Calculations on HfTaTi2O8 [C2/m] (+3% biaxial strain in the (001) plane) with r2SCAN yield a unit-cell edge length a of 9.699 Å, a b-axis length of 6.356 Å, a cell parameter along the c axis of 4.531 Å, a density of 6.934 g/cm^3, an average nearest-neighbor distance of 2.013 Å and a minimum distance from O to its nearest neighbors of 2.003 Å. Calculations on Nb₃ZrSe₈ [R-3m] with r2SCAN+rVV10 yield a unit-cell edge length a of 7.119 Å, a cell parameter along the c axis of 19.27 Å, a density of 5.898 g/cm^3, an average nearest-neighbor distance of 2.616 Å, a minimum distance from Se to its nearest neighbors of 2.611 Å and a longest Se–X distance (X = first-shell neighbor) of 2.663 Å. Calculations on C₅H₅Cl₃Ti [P2₁/m] (P = 2 GPa) with r2SCAN+D3(BJ) yield a unit-cell edge length a of 6.139 Å, a b-axis length of 10.08 Å, a cell parameter along the c axis of 6.293 Å, a density of 2.088 g/cm^3, an average nearest-neighbor distance of 1.404 Å and a minimum distance from Ti to its nearest neighbors of 2.216 Å. As measured, C5H5Cl3Ti (P21/m) has a = 6.589, b = 10.395, c = 6.69 Å (296 K, X-ray diffraction, on the paper's own axes). With PBEsol, we obtain for Mn2Co3Si [Cmmm] (+3% biaxial strain in the (001) plane) a unit-cell edge length a of 4.065 Å, a b-axis length of 12.27 Å, a cell parameter along the c axis of 5.396 Å, a density of 7.768 g/cm^3, an average nearest-neighbor distance of 2.413 Å and a minimum distance from Mn to its nearest neighbors of 2.433 Å. Calculations on VSe [P6₃/mmc] (+2.4% axial strain in the [1-100] direction) with r2SCAN (remark: not the ground state) yield a unit-cell edge length a of 3.850 Å, a cell parameter along the c axis of 6.162 Å, a density of 5.541 g/cm^3, an average nearest-neighbor distance of 2.683 Å, a minimum distance from Se to its nearest neighbors of 2.683 Å and a longest Se–X distance (X = first-shell neighbor) of 2.707 Å. As measured, unstrained VSe (B8_1, P63/mmc) has a = 3.66, c = 5.988 Å. With r2SCAN, we obtain for GaB4As3PSb [P1] (-1% biaxial strain in the (100) plane) a unit-cell edge length a of 5.031 Å, a b-axis length of 6.043 Å, a cell parameter along the c axis of 6.056 Å, a density of 5.291 g/cm^3, an average nearest-neighbor distance of 2.076 Å and a minimum distance from Sb to its nearest neighbors of 2.259 Å. Calculations on AuPtRh₂Mg₄ [R-3m] ((0001) in-plane biaxial strain of +0.5%) with r2SCAN yield a unit-cell edge length a of 4.443 Å, a cell parameter along the c axis of 21.60 Å, a density of 9.379 g/cm^3, an average nearest-neighbor distance of 2.675 Å, a minimum distance from Rh to its nearest neighbors of 2.675 Å and a longest Rh–X distance (X = first-shell neighbor) of 2.740 Å. With r2SCAN, we obtain for ordered Sn₀.₃₇₅Ge₀.₃₁₂₅Si₀.₃₁₂₅ [P3m1] a unit-cell edge length a of 4.192 Å, a cell parameter along the c axis of 27.56 Å, a density of 4.812 g/cm^3, an average nearest-neighbor distance of 2.527 Å, a minimum distance from Si to its nearest neighbors of 2.375 Å and a longest Si–X distance (X = first-shell neighbor) of 2.623 Å. With HSE06, we obtain for ordered PbMgS₀.₅Se₁.₅ [P4mm] a unit-cell edge length a of 4.147 Å, a cell parameter along the c axis of 11.50 Å, a density of 6.144 g/cm^3, an average nearest-neighbor distance of 2.675 Å, a minimum distance from Se to its nearest neighbors of 2.627 Å and a longest Se–X distance (X = first-shell neighbor) of 3.367 Å. Calculations on Ni₃Pt₄Mo [I4/mmm] with r2SCAN yield a unit-cell edge length a of 3.838 Å, a cell parameter along the c axis of 14.74 Å, a density of 16.10 g/cm^3, an average nearest-neighbor distance of 2.635 Å, a minimum distance from Pt to its nearest neighbors of 2.623 Å and a longest Pt–X distance (X = first-shell neighbor) of 2.714 Å. With PBEsol, we obtain for L12 Co₃Ti (-0.75% axial strain in the [111] direction) (remark: doubtful) a unit-cell edge length a of 3.526 Å, a density of 8.511 g/cm^3, a longest Ti–X distance (X = first-shell neighbor) of 2.495 Å and a strain averaged over the two transverse directions of -0.506 %. Experimentally, unstrained Co3Ti (Pm-3m) has a = 3.612 Å (295 K). With PBEsol, we obtain for NiPt₆Co₂Fe₃ [Amm2] (P = 1.5 GPa) a unit-cell edge length a of 2.673 Å, a b-axis length of 5.357 Å, a cell parameter along the c axis of 21.93 Å, a density of 16.02 g/cm^3, an average nearest-neighbor distance of 2.618 Å and a minimum distance from Ni to its nearest neighbors of 2.622 Å.